Task: estimate the LDA result for the (100) surface of GaInAlN3 (C2/m) (22.5 Å film) (remark: doubtful: it includes the strain energy of another functional's geometry).
Answer: surface energy per unit area 2.28 J m⁻²

Q: What does vdW-DF-cx give for a sheet of Ge4TeSe3 (remark: doubtful: it includes the strain energy of another functional's geometry)?
A: The alloy formation energy referenced to the corresponding GeSe and GeTe sheets is 13.18 meV per atom.

Task: estimate the MS2 result for an Ag2F(10-10) slab (#164) (10.0 Å thin film) (remark: doubtful: it includes the strain energy of another functional's geometry).
Answer: surface energy per unit area 0.75 J m⁻²

Task: estimate the PBE+D3(BJ) result for a SnGe2O6(001) slab (#15) (8.0 Å thin film) (remark: doubtful: it includes the strain energy of another functional's geometry).
Answer: surface energy per unit area 1.52 J m⁻²

Task: estimate the PBEsol result for a NbVS4(010) slab (#65) (16.6 Å thin film).
Answer: DOS near EF (about ±0.2 eV) 0.614 states/eV per atom

Q: What does PBEsol give for an Al6NiCoRu4(010) slab (#65) (12.4 Å thin film)?
A: The DOS near EF (about ±0.2 eV) is 0.703 states/eV per atom and the highest spin moment of any atom is 0.000 μ_B.

Q: What does LDA give for the (100) surface of YTiGe (P4/nmm) (6.0 Å film) (remark: doubtful: it includes the strain energy of another functional's geometry)?
A: The surface energy per unit area is 1.88 J m⁻².

Q: What does LDA give for WNbTa2O8 (#2)?
A: The DOS near EF (about ±0.4 eV) is 0.425 states/eV per atom.

Q: What does r2SCAN+D4 give for the (001) surface of rock-salt AlAs (Fm-3m) (5.2 Å film)?
A: The E_vac − EF is 5.13 eV.

Q: What does PBEsol+D3(BJ) give for Ag4Ga4S6TeSe (P1)?
A: The calculated Eg is 0.57 eV.

Q: What does PBE+D3 give for neutral antisite Cu on the Ga sublattice in AlGaCu (#216) (pure-element reservoirs, 24-atom supercell) (remark: doubtful: it includes the strain energy of another functional's geometry)?
A: The ΔEf is 0.36 eV.

Task: estimate the r2SCAN result for a C atom occupying a N lattice site in WC-type WN (site fraction 1/18).
Answer: DOS near EF (about ±0.4 eV) 0.470 states/eV per atom

Task: estimate the PBEsol result for SiGe3N4O2 (#1).
Answer: atomic volume 13.4 A^3/atom

In experiments on Hf (P63/mmc), the volume is 22.38 Å³/atom (diffraction).
Task: estimate the PBEsol result for Hf (P6/mmm) (remark: doubtful).
Answer: atomic volume 21.3 A^3/atom

Q: What does PET-OMat-S (machine-learned potential) give for SrGeMoO6 (#149)?
A: The K0 is 98 GPa.

Q: What does r2SCAN give for an Al5NiPt2Ru2(110) slab (#99) (4.4 Å thin film) (remark: doubtful: it includes the strain energy of another functional's geometry)?
A: The surface energy per unit area is 1.88 J m⁻².